Al2 Co2 Si1 (C2/m, monoclinic) | PBEsol | volume: 12.6 Å³ per atom
Ag<sub>2</sub>CO<sub>3</sub> (silver carbonate) (P2<sub>1</sub>/m, monoclinic), under biaxial strain of +1.5% in the (010) plane | HSE06 | volume: 14.0 Å³ per atom [experiment: unstrained Ag2CO3 (P21/m): volume 12.57 Å³/atom (diffraction)]
K1 Sb1 Zn1 (P6<sub>3</sub>/mmc, hexagonal) | PBEsol | volume: 30.5 Å³ per atom [experiment: volume 31.24 Å³/atom (diffraction)]
In2Sc3N5 (C2/m) | mBEEF | volume: 12.0 Å³ per atom
As1 Be2 Ge2 P3 (C2, monoclinic) | r2SCAN | volume: 18.0 Å³ per atom
Ag3 B1 Mg1 (P6<sub>3</sub>/mmc, hexagonal) | optB86b-vdW | volume: 15.6 Å³ per atom
Hf4 N1 (Pm-3m, cubic), -0.75% [001] uniaxial strain | HSE03 | volume: 18.3 Å³ per atom
F6 Pd1 Tl2 (Fm-3m, cubic), -2.25% [110] uniaxial strain | PET-MAD-S 1.6 (machine-learned potential) | volume: 17.3 Å³ per atom
Na2NiPd2Se4 (Fmmm) | PBE0 | volume: 22.7 Å³ per atom
Ni1 O3 Zr1 (R-3, rhombohedral) | rigid-ion Morse (force field) | volume: 11.7 Å³ per atom
Pt2 Ru1 Zn3 Zr3 (P-62m, hexagonal) | r2SCAN | volume: 17.1 Å³ per atom
Cd2Y6Ga3Si (I4mm) | PBEsol | volume: 22.7 Å³ per atom
Al1 In1 N4 Sc2 (P2/m, monoclinic), +3.6% [100] uniaxial strain | PBEsol | volume: 11.1 Å³ per atom
Bi1 Ga1 O6 Zn2 (R3, rhombohedral) | AM05 | volume: 11.1 Å³ per atom
C1 V1 Zr2 (P-6m2, hexagonal) | BEEF-vdW | volume: 16.3 Å³ per atom
Au1 Cu1 Pt1 Ti1 (I-4m2, tetragonal) | SG4 | volume: 14.5 Å³ per atom